DFT results

Crystal & Symmetry & System & Functional & Remark & Result & experiment \\
\hline
W2CoPtP2 & Pmn21 & (100) surface, 5.9 Å film & DFT (PBE) & - & work function 4.9 eV & - \\
InSc$_2$YN$_4$ & R3m & neutral point defect $\mathrm{Y_{Sc}}$ (site 1 of 2), 32-atom host supercell & DFT (PBEsol) & - & mean outward shift of the defect site's first shell of neighbours 0.062 Å; largest shift of a host atom 0.071 Å & - \\
Zn$_2$SrBaGe$_2$ & P$\bar{6}$m2 & - & DFT (PBE) & - & density of states within about 0.4 eV of the Fermi level 0.390 states/eV per atom & - \\
B20 RhGe & P2$_1$3 & - & DFT (PBEsol) & - & lattice constant a 4.862 Å; density 10.14 g/cm³; mean distance to the nearest neighbour 2.447 Å; shortest distance between two atoms 2.447 Å & a = 4.862 Å; RhGe (Pnma): density = 9.7 g/cm³ (calculated from X-ray cell) \\
WSSe & P$\bar{3}$m1 & isolated sheet, 5-layer stack & PBE+D3(BJ) & doubtful & electron affinity 4.2 eV & - \\
WNbS3Te & P3m1 & neutral S vacancy (site 2 of 3), 24-atom cell, from the pure elements & PBE+D3(BJ) & - & defect formation energy 3.8 eV & - \\
SnF$_4$ & I4/mmm & isolated sheet, 3-layer stack & r2SCAN+rVV10 & - & electron affinity 6.9 eV & - \\
HgGeSb$_2$ & R3m & - & revTPSS & - & density of states within about 0.4 eV of the Fermi level 0.343 states/eV per atom & - \\
Pb6SeS2Te3 & Cm & - & PET-MAD-S 1.6 (machine-learned potential) & - & volume 32 Å³ per atom & - \\
Sn$_2$HfSe$_6$ & C2/m & isolated sheet, 2-layer stack & optB88-vdW & - & calculated smallest direct gap 0.658 eV & - \\
NiMnF$_4$ & Cmmm & neutral point defect $\mathrm{V_{Mn}}$, 24-atom host supercell & DFT (PBEsol) & not the ground state & calculated gap between filled and empty levels 0.155 eV & - \\
HfZr2N3 & Pmmn & (010) surface, 4.6 Å film & r2SCAN meta-GGA & - & calculated band gap 0.0 eV & - \\
WCrPN & P3m1 & - & r2SCAN meta-GGA & doubtful & density of states within about 0.4 eV of the Fermi level 0.628 states/eV per atom & - \\
CsCl-type KCl(110) slab & - & 13.6 Å thick layer & PBE+D4 & - & electron affinity 1.3 eV & KCl (Fm-3m): electron affinity = 0.6 eV (published photoelectric threshold minus luminescence-excitation gap) \\
Nb$_2$TaP$_3$ & Cc & - & DFT (PBEsol) & - & shear modulus (Hill average) 102.7 GPa; Young's modulus (Hill average) 264.7 GPa & - \\
Ti$_3$ZrO$_8$ & C222 & neutral point defect $\mathrm{V_{O}}$ (site 1 of 3), relative to the pure elements, supercell of 36 atoms & DFT (PBEsol) & - & defect formation energy 5.4 eV & - \\
GaIn$_2$AlP$_4$ & Pm & point defect $\mathrm{Si_{P}}$ (site 2 of 4), 25% Si substitution & r2SCAN meta-GGA & - & lattice constant a 6.742 Å; lattice constant b 3.976 Å; lattice constant c 7.016 Å; mean distance from the doped site to its 4 nearest neighbours 2.527 Å; change in volume per atom 2.555 % & - \\
SnMgSiO$_5$ & Amm2 & - & rigid-ion Morse (force field) & - & volume 11 Å³ per atom & - \\
VSr$_2$O$_4$ & - & slab model of the (001) surface, about 13 Å thick, with lead in place of the outermost strontium & HSE06 hybrid DFT & doubtful: this k-mesh is coarse for a metal & work function 3.7 eV & - \\
WIn$_2$Al$_4$O$_{12}$ & P1 & - & r2SCAN meta-GGA & - & density 6.006 g/cm³; mean distance to the nearest neighbour 1.860 Å; lattice constant a 5.679 Å; lattice constant b 5.774 Å; lattice constant c 6.204 Å; mean distance from Al to its 6 nearest neighbours 2.003 Å & - \\
PdRuGe$_2$(100) slab & P2$_1$ & 9.8 Å thick layer & DFT (PBEsol) & - & ionization potential 4.5 eV & - \\
WTe$_2$ & - & neutral point defect $\mathrm{W_{Te}}$ in a sheet, Te-rich environment, 36 atoms per supercell & DFT-LDA & doubtful: it includes the strain energy of another functional's geometry & defect formation energy 5.3 eV & - \\
B27 TiSi & - & point defect $\mathrm{Zr_{Ti}}$, sublattice concentration 1/16 & DFT (PBE) & - & lattice constant a 6.574 Å; lattice constant b 3.654 Å; lattice constant c 5.032 Å; mean distance from the doped site to its 7 nearest neighbours 2.694 Å; change in volume per atom 1.337 % & - \\
t-HfO$_2$(100) slab & - & 8.9 Å thick layer & HSE06@PBE & - & ionization potential 6.3 eV & - \\
GaAlP2 & R3m & (11-20) surface, 7.8 Å film & DFT (PBE) & - & electron affinity 4.2 eV & - \\
fluorite-type CoSi$_2$(111) slab & Fm$\bar{3}$m & 15.3 Å thick layer & vdW-DF-cx & - & density of states within about 0.2 eV of the Fermi level 0.466 states/eV per atom & - \\
GeSiO$_4$(010) slab & Pc & 21.2 Å thick layer & PBE0@PBE & - & electron affinity 4.2 eV & - \\
GeSi11 & Cm & neutral Si vacancy (site 11 of 11), 36-atom cell & r2SCAN meta-GGA & doubtful & net spin moment of the cell 0.499 μB; largest spin moment on one atom 0.144 μB & - \\
TiLa$_2$MgO$_6$(010) slab & P2$_1$/c & 11.3 Å thick layer & DFT-LDA & - & calculated smallest direct gap 2.938 eV & - \\
Ga2AlN3 & P63mc & neutral N vacancy (next to 3 Al and 1 Ga), 36-atom cell & DFT (PBE) & - & mean outward shift of the defect site's first shell of neighbours -0.011 Å; largest shift of a host atom 0.153 Å & - \\
Pt$_2$GeSi & Pmn2$_1$ & point defect $\mathrm{Ga_{Ge}}$, 25% Ga substitution & r2SCAN meta-GGA & - & density of states within about 0.4 eV of the Fermi level 0.224 states/eV per atom & - \\
ZrTiSi2 & Pmc21 & (010) surface, 15.4 Å film & DFT (PBE) & - & density of states within about 0.2 eV of the Fermi level 0.631 states/eV per atom & - \\